Formula	Space group	Case	Functional	Result
HgPt	C2/m	-	a Pourbaix diagram (r2SCAN, with tabulated energies of ions and oxides)	dissolved plus gaseous atom fraction on an O- and H-free basis (pH = 1, E = 0.8 V) 0.00 %; volume of O-bearing solid corrosion products normalized to the volume of material consumed (pH 1, 0.8 V) 0.0; energy above the Pourbaix hull at pH = 1 and E = 0.8 V 0.07 eV atom⁻¹
B4O5S	C2	-	r2SCAN+rVV10	elastic shear modulus 25 GPa; Young's modulus E 61 GPa
Na2LiMnAs2	Ibam	-	DFT-r2SCAN	net spin moment 0.67 Bohr magnetons per atom
Ti$_{5}$O$_{8}$	Cmcm	-	r2SCAN+U	elastic shear modulus 60 GPa; Young's modulus E 158 GPa
ordered AgGa$_{0.5}$Al$_{0.5}$Te$_{2}$	I-4	-	r2SCAN+rVV10	atomic volume 30.3 Å^3/atom
Bi$_{2}$TlK$_{2}$F$_{10}$(121) surface	P4/m	-	DFT-r2SCAN	E$_{surf}$ 0.22 J/m2
SrCuMoN3	P21/c	no spin	DFT-r2SCAN	computed smallest direct gap 0.91 eV
NaCaNb3W3O18	P-3m1	-	DFT-r2SCAN	atomic volume 13.5 Å^3/atom
Fe3Ni3P2	C2	-	DFT-r2SCAN	atomic volume 11.1 Å^3/atom
AgSbTe	P3m1	-	r2SCAN+rVV10	enthalpy of formation -0.03 eV atom⁻¹
VCo$_{2}$O$_{5}$	C2/c	-	r2SCAN+U	enthalpy of formation -1.70 eV atom⁻¹
MnPoO$_{3}$	Pnma	-	r2SCAN+U	computed VBM–CBM gap 2.52 eV